brownmillerite C2A
functional: DFT (r2SCAN)
modulus of elasticity in shear: 85 GPa
modulus of elasticity: 217 GPa

VWN2 in Pbcm
functional: DFT (r2SCAN)
remark: the magnetic order is undecided
maximum on-site magnetic moment: 1.91 Bohr magnetons
volume magnetization μ_0M: 0.00 T

Th4C3As in #166, spin-orbit: if heavy
functional: Ziman's formula (on r2SCAN's electron-phonon coupling, with PBEsol's spin-orbit correction)
phonon-limited TCR at 300 K (r2SCAN, including any SOC correction): 0.403 % per K

Mg2BeN2 in #139
functional: DFT (r2SCAN)
V/N: 14.1 Å^3/atom

trisilicon tetranitride (Si3N4) in #12
functional: DFT (r2SCAN)
modulus of elasticity in shear: 100 GPa
modulus of elasticity: 250 GPa
measured: Si3N4 (phase not stated): shear modulus = 123 GPa, Young's modulus = 310 GPa (bulk ball)

wurtzite zinc monosulfide, temperature: 300
functional: Boltzmann equation in the hybrid HSE06
directionally averaged HSE06 κ_L at 300 K: 35.9 W/m·K
lattice contribution to the thermal conductivity at 300 K, minimized over direction (Boltzmann equation, HSE06 hybrid functional): 35.60 W/m·K
max-to-min anisotropy ratio of the phonon thermal conductivity at 300 K from HSE06 BTE calculations: 1.03
mean relative phonon linewidth at 300 K (BTE, HSE06): 1.91 %
coherence fraction κ_C/κ_L at 300 K (HSE06, BTE): 0.20 %
measured: ZnS (zincblende, F-43m): thermal conductivity = 26.4 W/(m K) (273 K, natural mineral)

TiNb2Cu in P4/nmm, (110) surface
functional: DFT (r2SCAN)
WF: 4.53 eV

PF3 in I-43d
functional: HSE06+D3
calculated band-gap energy: 7.06 eV

ReNBr2 in #44
functional: vdW-DF-cx
V/N: 21.6 Å^3/atom

BaS8 in #5
functional: DFT (r2SCAN)
V/N: 29.1 Å^3/atom

Mg2CdS3 in #36
functional: DFT (r2SCAN)
ΔH_f: -1.38 eV per atom

KBa4Be4V2O6(BO3)4ICl2 in #102
functional: DFT-PBEsol
ΔH_f: -2.62 eV per atom

Au3Cr7O12 in P-31m
functional: r2SCAN+U
V/N: 11.2 Å^3/atom

CdZn2O3 in #9
functional: Meep, on r2SCAN with the gap of HSE06
extinction ratio of the wire grid at 193 nm: 9.5 dB
transmission of the wire grid at 193 nm: 55 %

Zr2CN in I41/amd, spin-orbit: if heavy
functional: DFT (r2SCAN)
line resistivity at 8 nm linewidth and 300 K (square cross-section, r2SCAN with any spin-orbit coupling correction): 20.4 uOhm cm

Sm6CrO12 in R-3, (21-31) surface, no spin
functional: DFT (r2SCAN)
remark: 4f levels left out
ionization energy: 5.81 eV

Ca2(O2)F2 in C2/c
functional: r2SCAN+rVV10
V/N: 12.9 Å^3/atom

Zr6InSb in #200
functional: DFT (r2SCAN)
ΔH_f: -0.38 eV per atom

Hf3B3N in R-3m, (0001) surface
functional: DFT (r2SCAN)
surface energy γ: 2.67 J/m^2

yttrium tetraboride (YB4) in #127
functional: DFT (r2SCAN)
V/N: 10.1 Å^3/atom
measured: volume = 10.16 Å³/atom (diffraction)

aluminum(III) oxide (Al2O3) in #36, (010)-oriented surface
functional: DFT (r2SCAN)
surface energy γ: 1.37 J/m^2
measured: Al2O3 (phase not stated): mean surface energy = 0.905 J/m² (face)

MgBe3NOF9 in #158
functional: hybrid DFT (HSE06)
calculated band-gap energy: 4.91 eV

ZrNb2C3 in #194
functional: DFT (r2SCAN)
bulk modulus: 276 GPa

wurtsalt ZnZrN2 in P3m1, temperature: 300
functional: DFT (r2SCAN)
max. principal κ_L (300 K, BTE, r2SCAN): 8.81 W/m·K
κ_L (avg., isotopically pure, 300 K, r2SCAN-BTE): 8.43 W/m·K
τ_4ph⁻¹/τ_tot⁻¹ for heat-carrying modes (r2SCAN-BTE, T = 300 K): 9.4 %
Λ at κ_cum/κ_L = 0.5 (r2SCAN phonon BTE, 300 K): 21.1 nm
BTE-calculated LTC along the a axis at 300 K using r2SCAN: 8.81 W/m·K
b-axis κ_l at T = 300 K obtained by solving the BTE with the r²SCAN functional: 8.81 W/m·K

SrGa2TiN4(11-22) surface in #152
functional: DFT (r2SCAN)
remark: may be polar
surface energy γ: 1.66 J/m^2

chalcopyrite zinc tin nitride in #122
functional: DFT (r2SCAN)
ΔH_f: -0.08 eV per atom

MnTiO4 in #26
functional: r2SCAN+U
maximum on-site magnetic moment: 2.66 Bohr magnetons
volume magnetization μ_0M: 0.54 T
lowest energy among non-FM spin configurations, referenced to FM: 1.5 meV per magnetic atom

W5Te2Se2S6 in P-6
functional: HSE06+D3
ΔH_f: -0.67 eV per atom

FeZn7 in Fm-3m
functional: Meep, on r2SCAN
extinction ratio of the wire grid at 193 nm: 5.7 dB
transmission of the wire grid at 193 nm: 27 %

LS2 (Li2Si2O5) in #60
functional: DFT (r2SCAN)
modulus of elasticity in shear: 51 GPa
modulus of elasticity: 125 GPa
measured: Li2Si2O5 (amorphous): shear modulus = 30 GPa, Young's modulus = 81.1 GPa

Ta3BC2 in #164
functional: DFT (r2SCAN)
V/N: 11.4 Å^3/atom

LaNiC(001) surface in #131, without spin polarization
functional: DFT (r2SCAN)
WF: 1.90 eV